Simulation summary

formula	symmetry	system	experimental value	theory	calculated E_g (direct) [eV]
o-silicon phosphide	-	r2SCAN+rVV10 optimized structure	band gap = 1.71 eV	an optimally tuned hybrid	2.10
AlVTe₂O₈	P2₁/c	r2SCAN+rVV10 optimized structure	band gap = 2.9 eV (UV-vis diffuse reflectance)	PBE0	4.69
In4Te3	Pnnm	on the r2SCAN+rVV10 structure	band gap = 0.48 eV (In4Se3 type, orthorhombic, direct)	mBJ	0.34
cesium sodium bismuth chloride (Cs₂NaBiCl₆)	Fm3̄m	-	-	r2SCAN+rVV10	4.35